Formula  Space group  System  Functional  Remark  Result  expt.
BeGeAs₂  P3m1, trigonal  -  rSCAN  doubtful: it includes the strain energy of another functional's geometry  formation energy -0.18 eV/atom  -
CuSiO3  Cm  -  PBE+D3  -  calculated band gap 0.00 eV  CuSiO3 (dehydrated dioptase, R-3): band gap = 3.52 eV (powder, 300 K, UV-VIS reflectance)
B2 CoFe  -  -  LDA (VWN)  -  density of states within about 0.2 eV of the Fermi level 0.811 states/eV per atom; mean Fermi velocity 3.509 10⁵ m/s; spin polarisation near the Fermi level -59.89 %; largest spin moment on one atom 2.731 μB  ordered moment = 2.9 μB (for Fe, ordered alloy, neutron diffraction and magnetometer)
YAg₂(100) surface  I4/mmm, tetragonal  9.1 Å film  PW91  -  density of states within about 0.2 eV of the Fermi level 0.594 states/eV per atom  -
ordered Cd₀.₂₅Zn₀.₇₅O(112̄0) surface  P3m1, trigonal  4.9 Å film  DFT (LDA)  doubtful: it includes the strain energy of another functional's geometry  surface energy 1.09 J/m2  -
InTe  -  two-dimensional structure  PBE+D3  -  ionization energy 5.00 eV  -
NaCl-type AgCl(001) surface  -  8.2 Å film  MACE-MPA-0+D3(BJ) (machine-learned potential)  -  surface energy 0.37 J/m2  -
MoTe₂  -  two-dimensional structure  DFT-PBEsol  -  ionization energy 4.95 eV  -